| crystal | symmetry | system | theory | mean atomic volume [A^3/atom] | measured |
|---|---|---|---|---|---|
| TiS | P-6m2, No. 187 | uniaxial strain ε = -1% along [0001] | DFT (PBEsol) | 14.3 | unstrained TiS (R-3m): volume = 14.86 Å³/atom (diffraction) |
| orthorhombic NaBF4 | - | - | DFT (PBEsol) | 12.0 | volume = 12.11 Å³/atom (diffraction) |
| RuRh2CoAl4 | P4mm, No. 99 | (001) biaxial strain, ε = -1.5% | DFT (PBE) | 12.8 | - |
| Hf3Ru3BiAs2 | P3, No. 143 | (0001) biaxial strain, ε = +4.5% | MACE-MPA-0 (machine-learned potential) | 18.1 | - |